Simulation summary

formula & space group & system & method & remark & result & lab value \\
\hline
N$_{2}$TiZr & P4/mmm & +3% uniaxial strain along [001] & PBE & - & length of lattice vector a 3.135 Å; c 4.571 Å; crystal density 6.175 g/cm^3; average nearest-neighbour interatomic distance 2.217 Å; d$_{min}$(Ti–first shell) 2.217 Å; distance from titanium to the furthest atom in its first coordination sphere 2.286 Å & - \\
Al₃CuEr₂ & R3̄m & - & LDA & - & length of lattice vector a 5.421 Å; c 12.68 Å; crystal density 7.396 g/cm^3; average nearest-neighbour interatomic distance 2.786 Å; d$_{min}$(Cu–first shell) 2.629 Å; distance from copper to the furthest atom in its first coordination sphere 2.629 Å & - \\
MoO$_{2}$S$_{2}$W & P$\bar{6}$m2 & +1% biaxial strain in the (0001) plane & PBE+D3(BJ) & - & length of lattice vector a 2.998 Å; c 11.19 Å; crystal density 7.166 g/cm^3; average nearest-neighbour interatomic distance 2.239 Å; d$_{min}$(S–first shell) 2.381 Å; distance from sulfur to the furthest atom in its first coordination sphere 2.381 Å & - \\
Co$_{3}$Cu$_{4}$O$_{8}$Sb & R$\bar{3}$m & - & PBE+U & - & length of lattice vector a 6.257 Å; c 17.24 Å & - \\
Al$_{13}$Os$_{4}$ & C2/m & +1.5% uniaxial strain along [100] & PBE & - & length of lattice vector a 17.98 Å; b-axis lattice constant 4.225 Å; c 7.801 Å; crystal density 6.928 g/cm^3; average nearest-neighbour interatomic distance 2.574 Å; d$_{min}$(Al–first shell) 2.509 Å & - \\
AlGa$_{2}$N$_{3}$ & P3m1 & at 4 GPa & PBEsol & - & length of lattice vector a 3.138 Å; c 15.26 Å; crystal density 5.319 g/cm^3; average nearest-neighbour interatomic distance 1.908 Å; d$_{min}$(Al–first shell) 1.884 Å; distance from aluminum to the furthest atom in its first coordination sphere 1.902 Å & - \\
TaNb2WRu2 & P4mm & +0.75% biaxial strain in the (110) plane & r2SCAN & - & length of lattice vector a 3.190 Å; c 9.596 Å; crystal density 12.80 g/cm^3; average nearest-neighbour interatomic distance 2.733 Å; d$_{min}$(Ru–first shell) 2.714 Å; distance from ruthenium to the furthest atom in its first coordination sphere 3.249 Å & - \\
hafnium titanate (HfTiO$_{4}$) & Pc & - & PBEsol & - & length of lattice vector a 4.840 Å; b-axis lattice constant 5.268 Å; c 4.976 Å; crystal density 7.630 g/cm^3; average nearest-neighbour interatomic distance 1.917 Å; β (conventional cell) 95.19 degrees & HfTiO4 (Pbcn): density = 7.21 g/cm³ \\
HZO (HfZrO$_{4}$) & Pc & +0.75% biaxial strain in the (010) plane & PBE & - & length of lattice vector a 5.114 Å; b-axis lattice constant 5.268 Å; c 5.143 Å; crystal density 8.000 g/cm^3; average nearest-neighbour interatomic distance 2.078 Å; d$_{min}$(Zr–first shell) 2.058 Å & - \\
SiSn & Cm & +1.5% uniaxial strain along [010] & r2SCAN & - & length of lattice vector a 14.02 Å; b-axis lattice constant 4.271 Å; c 5.985 Å; crystal density 4.498 g/cm^3; average nearest-neighbour interatomic distance 2.498 Å; d$_{min}$(Sn–first shell) 2.602 Å & - \\
AlAuMn$_{2}$ & Pmmm & - & PBEsol & - & length of lattice vector a 2.802 Å; b-axis lattice constant 3.703 Å; c 5.421 Å; crystal density 9.855 g/cm^3; average nearest-neighbour interatomic distance 2.635 Å; d$_{min}$(Au–first shell) 2.711 Å & - \\
MgO$_{4}$Zn$_{3}$ & Amm2 & - & PBEsol & - & length of lattice vector a 3.264 Å; b-axis lattice constant 7.797 Å; c 7.791 Å; crystal density 4.765 g/cm^3; average nearest-neighbour interatomic distance 1.944 Å; d$_{min}$(Mg–first shell) 1.942 Å & - \\
MoO$_{6}$Re & P4/mmm & - & LDA & - & length of lattice vector a 5.294 Å; c 3.739 Å; crystal density 5.991 g/cm^3; distance from rhenium to the furthest atom in its first coordination sphere 1.870 Å & - \\
thallium chloride (TlCl) & Fm$\bar{3}$m & - & PBE & - & length of lattice vector a 6.511 Å; crystal density 5.771 g/cm^3; average nearest-neighbour interatomic distance 3.255 Å & density = 6.37 g/cm³ (NaCl structure); TlCl (Fm-3m): a = 6.3 Å (film) \\
CoPW & Pnma & -1.5% biaxial strain in the (001) plane & PBE & - & length of lattice vector a 5.702 Å; b-axis lattice constant 3.697 Å; c 6.834 Å; crystal density 12.62 g/cm^3; average nearest-neighbour interatomic distance 2.242 Å; d$_{min}$(W–first shell) 2.396 Å & - \\
NbO$_{4}$Ti & P4/mmm & +0.8% uniaxial strain along [001] & PBEsol & - & length of lattice vector a 3.440 Å; c 4.909 Å; crystal density 5.853 g/cm^3; average nearest-neighbour interatomic distance 2.112 Å; d$_{min}$(Nb–first shell) 2.115 Å; distance from niobium to the furthest atom in its first coordination sphere 2.115 Å & - \\
Al$_{3}$B$_{5}$N$_{8}$ & Amm2 & at 6 GPa & r²SCAN+D3(BJ) & - & length of lattice vector a 2.630 Å; b-axis lattice constant 12.21 Å; c 9.539 Å; crystal density 2.680 g/cm^3; average nearest-neighbour interatomic distance 1.503 Å; d$_{min}$(B–first shell) 1.417 Å & - \\
Ag$_{5}$As & R32 & - & PBEsol & - & length of lattice vector a 5.033 Å; c 13.91 Å; crystal density 10.03 g/cm^3; average nearest-neighbour interatomic distance 2.855 Å; d$_{min}$(As–first shell) 2.862 Å; distance from arsenic to the furthest atom in its first coordination sphere 2.906 Å & - \\
YTe & P-6m2 & +2.25% biaxial strain in the (0001) plane & PBE & - & length of lattice vector a 4.194 Å; c 3.983 Å; crystal density 5.925 g/cm^3; average nearest-neighbour interatomic distance 3.135 Å; d$_{min}$(Y–first shell) 3.135 Å; distance from yttrium to the furthest atom in its first coordination sphere 3.135 Å & - \\
Mo$_{2}$TaW$_{3}$ & Cm & -3% uniaxial strain along [010] & r2SCAN & - & length of lattice vector a 9.657 Å; b-axis lattice constant 4.378 Å; c 5.566 Å; crystal density 16.00 g/cm^3; average nearest-neighbour interatomic distance 2.706 Å; d$_{min}$(Mo–first shell) 2.708 Å & - \\
Sc3YAlN5 & R3m & - & PBE & - & length of lattice vector a 3.199 Å; c 39.00 Å; crystal density 4.624 g/cm^3; average nearest-neighbour interatomic distance 2.240 Å & - \\
CaCH$_{2}$O$_{3}$Cl & C2/m & - & r2SCAN & - & length of lattice vector a 9.808 Å; b-axis lattice constant 7.329 Å; c 6.931 Å; crystal density 2.430 g/cm^3; average nearest-neighbour interatomic distance 1.414 Å; β (conventional cell) 131.0 degrees & b = 7.38 Å (single crystal, 297 K, single-crystal X-ray diffraction, on the paper's own axes) \\
MoTe$_{4}$W & P$\bar{6}$m2 & +3% biaxial strain in the (0001) plane & rev-vdW-DF2 & - & length of lattice vector a 3.641 Å; c 13.88 Å; crystal density 8.233 g/cm^3; average nearest-neighbour interatomic distance 2.755 Å; d$_{min}$(W–first shell) 2.756 Å; distance from tungsten to the furthest atom in its first coordination sphere 2.756 Å & - \\
Ge$_{2}$HfNi & Pmn2$_{1}$ & -2.4% uniaxial strain along [001] & PBEsol & - & length of lattice vector a 3.893 Å; b-axis lattice constant 6.014 Å; c 5.271 Å; crystal density 10.29 g/cm^3; average nearest-neighbour interatomic distance 2.459 Å; d$_{min}$(Hf–first shell) 2.622 Å & - \\
Mo$_{4}$Si$_{8}$Ti$_{3}$Zr & C2 & -0.75% uniaxial strain along [100] & PBEsol & - & length of lattice vector a 5.867 Å; b-axis lattice constant 10.29 Å; c 8.440 Å; crystal density 5.864 g/cm^3; average nearest-neighbour interatomic distance 2.564 Å; d$_{min}$(Mo–first shell) 2.530 Å & - \\
InGa3N2As2 & Pm & at 8 GPa & PBE & - & length of lattice vector a 6.031 Å; b-axis lattice constant 3.598 Å; c 6.283 Å; crystal density 6.113 g/cm^3; average nearest-neighbour interatomic distance 2.082 Å; d$_{min}$(As–first shell) 2.335 Å & - \\
CdMg$_{3}$O$_{4}$ & Pm$\bar{3}$m & -1% biaxial strain in the (111) plane & PBE & - & length of lattice vector a 4.415 Å; crystal density 4.811 g/cm^3; average nearest-neighbour interatomic distance 2.208 Å; d$_{min}$(Cd–first shell) 2.208 Å; distance from cadmium to the furthest atom in its first coordination sphere 2.208 Å; out-of-plane strain normal to (111) 0.572 % & - \\
CdF$_{6}$Sn & R$\bar{3}$ & +3% biaxial strain in the (0001) plane & PBE & doubtful & length of lattice vector a 5.812 Å & unstrained CdF6Sn (R-3): a = 5.37, c = 14.47 Å (diffraction) \\
NbS$_{3}$TeW & Pmm2 & +1.6% uniaxial strain along [001] & PBE+D3(BJ) & - & length of lattice vector a 3.283 Å; b-axis lattice constant 12.53 Å; c 5.759 Å; crystal density 7.016 g/cm^3; average nearest-neighbour interatomic distance 2.475 Å; d$_{min}$(Te–first shell) 2.722 Å & - \\
SnTaTe$_{6}$Ti & P3m1 & at 4 GPa & PBE+D3(BJ) & - & length of lattice vector a 3.672 Å; c 19.18 Å; crystal density 8.254 g/cm^3; average nearest-neighbour interatomic distance 2.812 Å; average of the 3 shortest interatomic distances from the Te site 2.813 Å & - \\
titanium orthosilicate (TiSiO$_{4}$) & Cmmm & -1.5% uniaxial strain along [100] & PBE & - & length of lattice vector a 6.201 Å; b-axis lattice constant 6.353 Å; c 2.823 Å; crystal density 4.179 g/cm^3; average nearest-neighbour interatomic distance 1.828 Å; d$_{min}$(Ti–first shell) 1.922 Å & - \\
Mg$_{6}$S$_{4}$SeTe & P3 & - & PBEsol & - & length of lattice vector a 7.178 Å; c 6.626 Å; crystal density 2.700 g/cm^3; average nearest-neighbour interatomic distance 2.478 Å; d$_{min}$(Te–first shell) 2.738 Å; distance from tellurium to the furthest atom in its first coordination sphere 2.809 Å & - \\